First-principles data

Calculations on MgScAu2(110) [Fm-3m, cubic] (9.3 Å thin film) with DFT-HSE06 yield a work function of 3.73 eV.

Calculations on AsSBr [P21/m, monoclinic] with r2SCAN+D3(BJ) yield a calculated electronic band gap of 1.43 eV. In the lab, AsSBr (phase not stated) shows a band gap of 2.5 eV (temperature dependence of conductivity).

Calculations on ordered CdGeAs0.5P1.5 [C2, monoclinic] with DFT-r2SCAN yield a theoretical density of 4.825 g cm⁻³, an average nearest-neighbour interatomic distance of 2.405 Å, a lattice parameter along the a axis of 12.36 Å, a b-axis lattice constant of 5.796 Å, a c lattice constant of 5.836 Å and a conventional-cell β of 117.7 deg.

With SevenNet-0+D3(BJ) (machine-learned potential), we obtain for InAl2B2As5 [Cm, monoclinic] a GH of 28.13 GPa, an E_Hill of 75.38 GPa, a Poisson's ratio (Voigt–Reuss–Hill average) of 0.340, a HV (empirical estimate) of 4.248 GPa, a longitudinal acoustic velocity (polycrystalline average) of 4.882 km s⁻¹ and a vt (polycrystal) of 2.405 km s⁻¹.

With DFT (LDA), we obtain for a neutral Sb-on-Zr antisite (Sb_Zr) (5-fold site) in Zr5Sb3 [P63/mcm, hexagonal] (periodic cell with 48 atoms) a density of electronic states g(E) within roughly 0.4 eV on either side of the Fermi level of 0.725 states/eV per atom.

Calculations on a Ni-on-Au substitution (Ni_Au) in LaAu2ZnAl2 [C2/m, monoclinic] (substituted fraction x = 1/8) with DFT-HSE06 yield a density of electronic states g(E) within roughly 0.4 eV on either side of the Fermi level of 0.425 states/eV per atom.

With SCAN, we obtain for RuAl2 [I4/mmm, tetragonal] (remark: doubtful: it includes the strain energy of another functional's geometry) a formation energy from the elements of -0.85 eV/atom.

Calculations on an Ag-on-Cu substitution (Ag_Cu) in Ba4Mg2RhCu [P-6m2, hexagonal] (substituted fraction x = 1/4) with DFT-PBEsol yield a density of electronic states g(E) within roughly 0.4 eV on either side of the Fermi level of 0.878 states/eV per atom.

With DFT-PBEsol, we obtain for a C-on-Ge substitution (C_Ge) (site 3 of 7) in Ge7S3SeTe3 [P1, triclinic] (substituted fraction x = 1/14) a lattice parameter along the a axis of 3.912 Å, a b-axis lattice constant of 4.157 Å and a change in cell volume per atom of -2.540 %.

Calculations on a neutral Zr-on-Al antisite (Zr_Al) in Zr3PdCu2Al3 [P31m, trigonal] (periodic cell with 27 atoms) with DFT-HSE06 yield a density of electronic states g(E) within roughly 0.4 eV on either side of the Fermi level of 0.402 states/eV per atom.

With DFT-PBEsol, we obtain for BaAgI3 [C2/m, monoclinic] a formation energy from the elements of -1.33 eV/atom.

Calculations on VO2 [P-1, triclinic] with DFT-r2SCAN yield a V/N of 11.7 Å^3/atom. As measured, VO2 (P21/c) has a volume of 9.79 Å³/atom (diffraction).

Calculations on the (10-10) surface of LaNi2Ga [P63/mmc] (14.4 Å film) with HSEsol (remark: doubtful: it includes the strain energy of another functional's geometry) yield a surface formation energy of 1.70 J/m^2.

With DFT-HSE06, we obtain for the (10-10) surface of Zn3S2Se [P31m] (11.5 Å film) an electron affinity χ of 3.30 eV.

Calculations on a neutral Ga-on-P antisite (Ga_P) (site 1 of 3) in ordered Ga0.5Al0.5P0.5Sb0.5 [P3m1, trigonal] (48 atoms per supercell, pure elements as reference) with PET-OMat-S (machine-learned potential) yield an E_form of 1.88 eV.

With DFT-HSE06, we obtain for a neutral B self-interstitial (B_i) in GaAlBN3 [Cmc21, orthorhombic] (periodic cell with 24 atoms) (remark: doubtful) a calculated largest gap near EF of 1.738 eV.

With DFT-PBEsol, we obtain for Cd substituting for Hg in Hg2NiTeO6 [R-3] (1 in 8) (remark: not the ground state) a density of electronic states g(E) within roughly 0.4 eV on either side of the Fermi level of 0.273 states/eV per atom, a spin polarization P close to the Fermi level of -58.26 %, a total spin moment per cell of 8.031 μ_B and a maximum local spin moment of 1.552 μ_B.

With DFT-PBEsol, we obtain for RhAl8(001) [I4/mmm, tetragonal] (7.9 Å thin film) (remark: doubtful) a density of electronic states g(E) within roughly 0.2 eV on either side of the Fermi level of 0.372 states/eV per atom.

With r2SCAN+rVV10, we obtain for a neutral Ni monovacancy (V_Ni) (4-fold site) in HfZrTiPdNi3As4 [P1, triclinic] (33 atoms per supercell, pure elements as reference) an E_form of 1.10 eV.

Calculations on LaNiGa3 [I4mm, tetragonal] with DFT-r2SCAN yield a lattice parameter along the a axis of 4.286 Å and a c lattice constant of 10.20 Å.

With HISS+SOC, we obtain for Pb5S3SeTe [Imm2] (remark: doubtful: the gap is so narrow that the bands may be inverted) a mh* (harmonic average over directions) of 0.066 m0.

Calculations on a Zn-on-Ga substitution (Zn_Ga) (next to 1 In, 1 S and 2 Se) in a sheet of ordered In0.25Ga0.75Se0.75S0.25 (substituted fraction x = 1/12) with r2SCAN+rVV10 (remark: doubtful) yield an electron affinity χ of 5.51 eV.

Calculations on In substituting for Hg in CuHgF5 [P-1] (1 in 4) with MN15 yield a total spin moment per cell of 1 μ_B and a maximum local spin moment of 1.129 μ_B.

With r2SCAN+D3(BJ)-ATM+SOC, we obtain for SrLa2Ag(110) [P4mm, tetragonal] (10.6 Å thin film) a density of electronic states g(E) within roughly 0.2 eV on either side of the Fermi level of 1.081 states/eV per atom.

Calculations on a P-on-O substitution (P_O) (site 1 of 2) in Mg2ScNbO6 [R3, rhombohedral] (substituted fraction x = 1/24) with DFT-PBEsol yield a total spin moment per cell of 1 μ_B and a maximum local spin moment of 0.395 μ_B.

Calculations on a neutral Ba monovacancy (V_Ba) in Ba2Au4Ga3Sn [P-4m2, tetragonal] (30 atoms per supercell, pure elements as reference) with DFT-HSE06 (remark: doubtful: it includes the strain energy of another functional's geometry) yield an E_form of 3.22 eV.

Calculations on RbAuC2(110) [P4/mmm, tetragonal] (6.3 Å thin film) with HSE12+SOC yield a calculated electronic band gap of 3.36 eV.

With SCAN+rVV10, we obtain for Nb2W5C7 [P-6m2, hexagonal] a density of electronic states g(E) within roughly 0.4 eV on either side of the Fermi level of 0.339 states/eV per atom.

With DFT-PBEsol, we obtain for MgAgCl3(001) [P21/m, monoclinic] (17.7 Å thin film) an average nearest-neighbour interatomic distance of 2.459 Å, a slab thickness between the outermost nuclei of 14.53 Å and a separation of the closest pair of atoms of 2.427 Å.

Calculations on a neutral interstitial He atom (He_i) in SrPtWO6 [P312, trigonal] (periodic cell with 27 atoms) with optB86b-vdW yield a calculated largest gap near EF of 1.906 eV and a calculated energy separation between the highest filled and lowest empty states of 1.906 eV.

Calculations on Ti2FeCoSb2(110) [I-42d, tetragonal] (8.3 Å thin film) with WC yield a calculated electronic band gap of 0.00 eV.

With MS0, we obtain for BaAu2SnS4 [I222, orthorhombic] (remark: doubtful: it includes the strain energy of another functional's geometry) a formation energy from the elements of -0.80 eV/atom.